Calculated properties

Ta7C3 (P-3m1); r2SCAN meta-GGA; calculated energy band gap: 0.00 eV
ZnS (Pbam); HSE06 hybrid DFT; calculated energy band gap: 3.47 eV [measured: ZnS (F-43m): band gap 3.7 eV (295 K, optical transmission)]
Al2CO (Pna2_1); HSE06 hybrid DFT; calculated energy band gap: 3.95 eV
Tl2SrO4 (Pnma); HSE06 hybrid DFT; calculated energy band gap: 1.19 eV
PbMg2O4 (P4_122); r2SCAN meta-GGA; calculated energy band gap: 2.08 eV
Ni3ZnAl6 (P-3m1); r2SCAN meta-GGA; calculated energy band gap: 0.00 eV
Tl2Cd5Te3F6 (I-4m2); HSE06 hybrid DFT; calculated energy band gap: 2.20 eV
TiV2C (P4/nmm); r2SCAN meta-GGA; calculated energy band gap: 0.00 eV